Calculated properties

According to DFT (PBEsol), the (100) face of CoNiSi4 (Pmmn) (t_film = 3.8 Å) has a workfunction of 4.7 eV.

According to DFT-LDA, a two-dimensional crystal of Ta3Te2S4 has a workfunction of 4.9 eV.

According to DFT (PBE), a (111) film of LiZn (about 14 Å thick, with Cd for the outermost Zn) has a workfunction of 3.8 eV.

At the DFT (PBEsol) level, the (100) face of Li2Mg (Cmcm) (t_film = 7.3 Å) shows a workfunction of 3.4 eV.

According to PBE+D3(BJ), a two-dimensional crystal of GaAlO3 (R3m) (3-layer) (remark: doubtful) has a workfunction of 4.1 eV.

Measurements on the (001) surface of Ta (Im-3m) find a work function of 4.15 eV (single crystal, (001) face). According to DFT (PBEsol), the (001) face of bcc tantalum (t_film = 10.0 Å) has a workfunction of 3.9 eV.

According to DFT (PBE), the (100) surface of Ta2Se (P4/nmm) (5.0 Å film) has a workfunction of 3.8 eV.

At the DFT-LDA level, a two-dimensional crystal of GeSb2Se4 (R3m) (2-layer) (remark: doubtful) shows a workfunction of 4.8 eV.

According to PW91, the (100) surface of CoPtGeSi (Pmn21) (5.2 Å film) has a workfunction of 4.6 eV.

At the DFT (PBEsol) level, a two-dimensional crystal of TiSSe (P3m1) (2-layer) (remark: doubtful) shows a workfunction of 5.6 eV.

At the DFT-LDA level, the (010) face of ordered Zr0.5Ti0.5Si (Pmc2_1) (t_film = 15.4 Å) shows a workfunction of 4.0 eV.

At the DFT (r2SCAN) level, the (11-20) surface of CrMoCN (P3m1) (8.4 Å film) (remark: doubtful) shows a workfunction of 4.2 eV.

At the PBE+D3(BJ) level, a two-dimensional crystal of ScSbSe2Te (R3m) (3-layer) (remark: doubtful) shows a workfunction of 5.5 eV.

At the DFT (r2SCAN) level, the (110) face of HfZr2N3 (I4/mmm) (t_film = 4.6 Å) shows a workfunction of 2.5 eV.

At the DFT (PBEsol) level, the (11-20) surface of Co2NiSi6 (P-3m1) (3.8 Å film) shows a workfunction of 4.8 eV.

Experiment gives Fe (Im-3m) a work function of 4.67 eV ((001) face). According to DFT (PBE), the (001) face of Fe (iron) (Fm-3m) (t_film = 3.4 Å) (remark: doubtful) has a workfunction of 4.4 eV.